DFT results

Compound & Symmetry & System & Method & Remark & Computed electronic band gap [eV] & experiment \\
\hline
orthorhombic AlCu5Ni6 & Immm & - & HSE06 & - & 0.00 & - \\
monoclinic Al2GaInS4Se2 & Cm & - & B1WC & - & 2.38 & - \\
trigonal Pd2Pt7(0001) surface & P-31m & film thickness 6.8 Å & LDA & - & 0.00 & - \\
In3Zr & - & (100) thin film, thickness of about 11 Å, with substitution of the outermost In by Pb & HSE06 & - & 0.00 & - \\
monoclinic Pb6S2TeSe3 & Cm & - & HSE06 & - & 0.75 & - \\
tetragonal InPd6Zr & P4/mmm & - & AM05 & - & 0.00 & - \\
orthorhombic Bi2Se2Te(0 1 0) surface & Immm & film thickness 8.7 Å & r2SCAN+rVV10 & - & 0.42 & bulk Bi2Se2Te (alloy, R-3m): band gap 0.25 eV (ARPES at 10-80 K) \\
tetragonal NiPt5Fe4 & P4/mmm & - & HISS & - & 0.00 & - \\
CdZnGe2O6 & C2/c & - & HSE06 & - & 3.94 & - \\
monoclinic Zn4MgSeS4 & Cm & - & RS-DDH & - & 3.00 & - \\
orthorhombic Pd5Mo(0 1 0) surface & Cmmm & film thickness 17.4 Å & HSE06 & - & 0.00 & - \\
orthorhombic AcCsTe2 & Cmcm & - & HSE06 & - & 2.62 & - \\
Mg3ZnS3Te & Pm & - & HSE06 & - & 2.98 & - \\
monoclinic Ni2Pt(0 1 0) surface & C2/m & film thickness 5.5 Å & HSE06 & - & 0.00 & - \\
rhombohedral CuRbCs4Sb2(10-10) surface & R-3m & film thickness 9.1 Å & HSE06 & doubtful: the gap is so narrow that the bands may be crossed or inverted & 0.13 & - \\
NiRb2S2 & - & (010) thin film, roughly 11 angstroms thick, using the ordered phase's crystallographic axes, outermost sulfur atoms replaced by oxygen & PBEsol & doubtful: the gap is so narrow that the bands may be crossed or inverted & 0.13 & - \\